Calculated properties

C7H9NO2S [No. 1], at 1 GPa; SevenNet-0+D3(BJ) (machine-learned potential); volume 8.6 Å³ per atom [observed: C7H9NO2S (P1) at ambient pressure: volume = 10.14 Å³/atom (295 K, diffraction)]